Calculated properties

Ga₂AlIn₂N₅ (#160) / TM / volume: 13 Å³ per atom
Ni₄CuAgAl₂ (#65) / DFT-LDA / volume: 12 Å³ per atom
Sr2CaRuO6 (I4/m) / rev-vdW-DF2 / volume: 14 Å³ per atom
YVOSe₂ (#12) / MS0 / volume: 18 Å³ per atom
Ga₃P₂Sb (#156) / vdW-DF / volume: 25 Å³ per atom
Ta₄HfNb₃C₄ (#1) / GGA-PBEsol / volume: 14 Å³ per atom
Cu₂NiIn (#123) / r²SCAN-L / volume: 14 Å³ per atom
Ba₃Se₂Te (#164) / r2SCAN meta-GGA / volume: 39 Å³ per atom
YSbO₄ (#88) / HISS / volume: 12 Å³ per atom
ScNbIn (#107) / HSE03 / volume: 21 Å³ per atom
delafossite AgInO2 (R-3m), -1.2% uniaxial strain along [1-100] / GGA-PBEsol / volume: 15 Å³ per atom [measured: unstrained AgInO2 (R-3m): volume = 14.63 Å³/atom (diffraction)]
Rb2K2BeP2 (R-3m) / r2SCAN meta-GGA / volume: 34 Å³ per atom